First-principles data

When the (010) surface of orthorhombic ordered Sn₀.₅Ge₀.₅O₂ in Cmmm, no. 65 (thickness t = 9.8 Å) is calculated with DFT-PBEsol, the surface energy is 1.2 J/m2. We ran PET-MAD-S 1.6 (machine-learned potential) on orthorhombic PtPdGeSi in Pmc2₁, no. 26 (remark: without LO-TO splitting) and found that its highest zone-center phonon frequency is 341 cm-1. We ran PBE+D3(BJ) on a tin atom occupying an antimony lattice site (Sn(Sb)) (site 1 of 5) in monoclinic ordered Ga₀.₈Al₀.₂Sb in Cm, no. 8 (1 in every 15 substituted) and found that its calculated widest gap near the Fermi level is 0.339 eV and its calculated gap between filled and empty levels is 0.000 eV. Experimentally, Ga0.8Al0.2Sb (alloy, F-43m) has a band gap of 0.94 eV (300 K, cast ingot, p-type 8.6e17 to 2.8e18 cm-3, optical). When a phosphorus atom occupying a carbon lattice site (P(C)) in B1 tantalum monocarbide (1 in every 16 substituted) is calculated with SCAN, the density of states within about 0.4 eV of the Fermi level is 0.285 states/eV per atom. When a slab model of the (101̄0) surface of platinum ditelluride (≈14 Å thick, Te → S substitution at the outermost Te sites) is calculated with DFT-PBE, the work function is 5.6 eV. We ran WC on trigonal ordered Ga₀.₂₅Al₀.₇₅N in P3m1, no. 156 and found that its calculated widest gap near the Fermi level is 3.211 eV and its calculated gap between filled and empty levels is 3.211 eV. Experimentally, Ga0.25Al0.75N (alloy, wurtzite, P63mc) has a band gap of 5.25 eV (film, 300 K, deep-UV photoluminescence). We ran DFT-PBE on the (001) surface of Ag in Fm-3m (6.2 Å film) and found that its surface energy is 0.9 J/m2. Experiment gives Ag (Fm-3m) a mean surface energy of 1.12 J/m² (solid at melting point). We ran DFT-PBEsol on Sr2TiNbO6 in I4/m and found that its lattice constant a is 5.574 Å and its lattice constant c is 7.944 Å.